Calculated properties

## rhombohedral Cd₂Mg₂S₃Se (R3m, no. 160)
r2SCAN results
V/N: 24.9 Å³ per atom

## triclinic C₂₄H₁₂B₂N₄S₄ (P1̄, no. 2)
HSE06+D3(BJ) results
V/N: 12.2 Å³ per atom
lab value: volume 12.53 Å³/atom (173 K, diffraction)

## cubic GeMg₂Se₄ (Fd3̄m, no. 227), +0.75% isotropic strain within the (001) plane
mBEEF results
V/N: 23.3 Å³ per atom

## orthorhombic In₂Se (Fmm2, no. 42)
PET-OMat-S (machine-learned potential) results
V/N: 30.4 Å³ per atom